First-principles data

La3ThH8 (Pm-3m) | r2SCAN meta-GGA | enthalpy of formation -0.7 eV atom⁻¹
zinc-blende indium phosphide (F$\bar{4}$3m) | HSE06 hybrid DFT | magnetic moment 0.0 μB/atom
Hf2ZrN4 (Pnma) | HSE06 hybrid DFT | theoretical min. direct gap 2.01 eV | volumetric mass density 9.83 g cm⁻³ | energy relative to competing phases -5 meV/atom
monticellite (calcium magnesium orthosilicate) | r2SCAN meta-GGA | volume per atom 12 Å³ per atom [experiment: volume = 12.24 Å³/atom (diffraction)]